DFT results

According to PET-OMat-S (machine-learned potential), Ga5P3Sb2 (R3m) (+3% biaxial strain in the (11-20) plane) has a lowest ω_opt(Γ) (< 0 if imaginary) of 36.13 1/cm.
Experiment gives AgInTe2 (I-42d) at ambient pressure a volume of 33.02 Å³/atom (diffraction). At the HISS level, AgInTe2 (I-42d) (at 1.5 GPa) shows a cell volume per atom of 32.7 Å^3/atom.